{"compound": "YInAlN3", "space_group": "Imm2, #44", "method": "DFT-PBE", "volume [Å³ per atom]": 12.2}
{"compound": "CdZnS2", "space_group": "R3m", "method": "DFT-PBEsol", "lattice constant a [Å]": 3.941, "unit-cell parameter c [Å]": 19.56, "ρ [g cm⁻³]": 4.581, "⟨dNN⟩ [Å]": 2.371, "shortest bond length from S to its first coordination sphere [Å]": 2.310, "longest S–neighbour distance in the first coordination sphere [Å]": 2.513}
{"compound": "Ag5CuSn2", "space_group": "Pm, #6", "method": "PET-OMat-S (machine-learned potential)", "Voigt–Reuss–Hill shear modulus [GPa]": 15.29, "Hill Young's modulus EH [GPa]": 42.94}
{"compound": "ordered KI0.5Br0.5", "space_group": "P4/mmm, #123", "method": "DFT-r2SCAN", "c13 [GPa]": 3.85, "c33 [GPa]": 34.95, "c44 [GPa]": 4.43, "Poisson's ratio (Voigt–Reuss–Hill average)": 0.273, "longitudinal wave velocity of the polycrystalline aggregate [km/s]": 2.877, "isotropic aggregate VS [km/s]": 1.608}
{"compound": "rock-salt ZrN", "space_group": "Fm-3m, #225", "lab value": "shear modulus = 160 GPa, Young's modulus = 510 GPa (fcc), C11 = 471 GPa (295 K, neutron scattering), C12 = 88 GPa (295 K, neutron scattering)", "method": "DFT-PBEsol", "DOS near EF (about ±0.2 eV) [states/eV per atom]": 0.327, "average vF [10⁵ m/s]": 10.31, "Voigt–Reuss–Hill shear modulus [GPa]": 159.6, "Hill Young's modulus EH [GPa]": 400.0, "c11 [GPa]": 589.2, "c12 [GPa]": 110.4}
{"compound": "HgBe2SeTe2", "space_group": "I-4m2", "method": "PET-OMAD-S (machine-learned potential)", "E_form [eV/atom]": -0.33}
{"compound": "calcite-type AlBO3", "system": "biaxially strained by +3% in the (0001) plane, cell otherwise fixed", "method": "vdW-DF-C09", "E_strained − E_unstrained [meV/atom]": 26.89, "average in-plane stress (σxx + σyy)/2 (tensile > 0) [GPa]": 16.73}
{"compound": "In2AlSb3", "space_group": "P3m1", "system": "on the lattice of Ga2AlSb3", "method": "PET-MAD-S 1.6 (machine-learned potential)", "lowest zone-center optical phonon frequency (negative if imaginary) [cm-1]": 15.62}